Calculated properties

Within DFT-PBEsol, Cs2TlInTe2 (Pm) (m/n superlattice, m = 2, n = 2) is found to have a formation enthalpy of -0.60 eV atom⁻¹.
Within DFT-HSE06, BaAu2SnTe4 (I222) is found to have a calculated electronic band gap of 0.90 eV.
When unstrained CuCNS (3-layer polytype, R3m) is measured, the highest zone-centre phonon is 2173 cm⁻¹ (powder, Raman). Within DFT-PBEsol, 2H beta-CuCNS (biaxially strained by +0.5% in the (10-10) plane) (remark: without LO-TO splitting) is found to have an ω_max(Γ) of 2161 cm^-1.
Within DFT-r2SCAN, Sr4BrCl7 (P-43m) is found to have a frequency of the highest optical mode at Γ in the computed cell of 203.9 cm^-1 and a mixing enthalpy with respect to Fm-3m SrCl2 and Fm-3m SrBr2 of 7.016 meV atom⁻¹.
Hf2RhCu3 (P4mm) was studied in DFT-PBEsol, where its DOS within ~0.2 eV of E_F equals 0.508 states/eV per atom.
Within DFT-r2SCAN, Ca4ZnCuO6 (C2/m) is found to have a formation enthalpy of -2.47 eV atom⁻¹.
Within DFT-PBEsol, SrNi2Si2N (I4/mmm) (remark: without LO-TO splitting) is found to have an ω_max(Γ) of 942 cm^-1.
Within DFT-PBEsol, Sr2MgS3 (P-3m1) is found to have an electron effective mass m* of 0.42 m0.
Pb3Sn3Se2Te4 (C2/m) (-1.5% biaxial strain in the (010) plane) was studied in r2SCAN0, where its calculated electronic band gap equals 1.02 eV.
Within DFT-PBEsol, Sc3Ru2Ir (P4/mmm) is found to have a DOS within ~0.2 eV of E_F of 0.602 states/eV per atom, a Voigt–Reuss–Hill shear modulus of 69.55 GPa, a Young's modulus (Voigt–Reuss–Hill average) of 183.0 GPa, a c11 of 280.9 GPa, a c12 of 107.2 GPa and a c13 of 109.3 GPa.
Within PBEsol+D3(BJ), ordered In0.5Ga0.5Bi (Pmm2) (in the unit cell of InGaSb2) is found to have a DOS within ~0.2 eV of E_F of 0.402 states/eV per atom and an average electron speed at the Fermi level of 10.08 10⁵ m/s.
YAuCuSi2 (I-4m2) was studied in MS2, where its V/N equals 16.8 Å3/atom.
Within PET-OMat-S (machine-learned potential), half-Heusler ErPtBi is found to have a V/N of 25.1 Å3/atom.
ZrZnCu (P-6m2) was studied in DFT-r2SCAN (remark: doubtful), where its electron-phonon resistivity at 300 K equals 47.6 μΩ-cm.
Cs2TeF4Br2 (I4/mmm) was studied in DFT-HSE06, where its formation enthalpy equals -2.07 eV atom⁻¹.
Within AM05, Ca3ZnAl3Ge2 (P-62m) is found to have a V/N of 20.4 Å3/atom.
Within PBEsol+D3, CaMgSe2 (P4/mmm) is found to have a V/N of 22.6 Å3/atom.
SnBiO2I (I4mm) was studied in DD-r2SCANH, where its calculated electronic band gap equals 2.51 eV.
Within EAM (force field), TiTaMo2 (Pmmm) is found to have a Voigt–Reuss–Hill shear modulus of 85.22 GPa, a Young's modulus (Voigt–Reuss–Hill average) of 224.2 GPa, a Hill-averaged Poisson ratio of 0.315, a polycrystalline longitudinal elastic wave velocity v_l of 5.470 km s⁻¹, a polycrystalline shear wave velocity of 2.842 km s⁻¹ and an elastic Debye temperature θ_D of 371.6 K.
diiron carbide (I4/mcm) (in the unit cell of Fe2B) was studied in PBEsol+DMFT, where its largest persistent d-electron local moment in the paramagnet equals 1.175 Bohr magnetons, its maximum equal-time d-shell moment equals 2.096 Bohr magnetons and its quasiparticle mass renormalization equals 2.604.
Within PBEsol+SOC, Fe2Co (P-3m1) is found to have a DOS within ~0.2 eV of E_F of 0.477 states/eV per atom, a max. atomic spin moment m_s of 2.637 Bohr magnetons and a largest absolute orbital contribution to an atom's magnetic moment of 0.073 Bohr magnetons.
Within DFT-HSE06, Pb4Cd2Se5Te (P-3m1) is found to have a calculated E_g (direct) of 0.893 eV.
Within PBEsol+U, Rb2VCl3F (Immm) (+1.6% uniaxial strain along [001]) (remark: not the ground state) is found to have a max. atomic spin moment m_s of 2.705 Bohr magnetons.
Within DFT-r2SCAN, Cs6Br5Cl (P-62m) is found to have a frequency of the highest optical mode at Γ in the computed cell of 103.4 cm^-1 and a mixing enthalpy with respect to P63/mmc CsCl and P63/mmc CsBr of 1.809 meV atom⁻¹.
CsKSe (P42/mmc) (in the unit cell of CsRbSe) was studied in DFT-r2SCAN (remark: without LO-TO splitting), where its ω_max(Γ) equals 110 cm^-1.
Within DFT-r2SCAN, CaOsO4 (I41/a) (remark: doubtful: two programs disagree under PBEsol) is found to have a formation enthalpy of -1.86 eV atom⁻¹.
Sr6PtAg (Amm2) was studied in PET-OMat-S (machine-learned potential), where its K_0 equals 17 GPa.
ordered PbS0.5Se0.5 (I41/amd) (at p = 2 GPa) was studied in SevenNet-l3i5 (machine-learned potential), where its V/N equals 27.5 Å3/atom.
Within PET-OMAD-S+D3(BJ) (machine-learned potential), Al2P2Se5S (Cm) is found to have a V/N of 22.8 Å3/atom.
Ni3In2Bi (P6/mmm) was studied in HISS (remark: without LO-TO splitting), where its ω_max(Γ) equals 239 cm^-1.
magnesium germanium nitride (R3m) (uniaxial [0001] strain of -0.5%) was studied in DFT-PBEsol, where its frequency of the lowest Γ-point optical mode (negative values denote imaginary frequencies) equals 151.0 cm^-1, its lattice thermal conductivity (κ_xx + κ_yy + κ_zz)/3 at 300 K equals 49.21 W/m·K, its lattice thermal conductivity perpendicular to the c axis at 300 K equals 55.68 W/m·K, its lattice contribution to the c-axis thermal conductivity at 300 K equals 36.26 W/m·K and its isotropic average of the lattice thermal conductivity tensor at 300 K in the absence of isotopic disorder equals 55.53 W/m·K.
Within DFT-PBEsol, Hf4AlPb (I422) is found to have a K_0 of 119 GPa.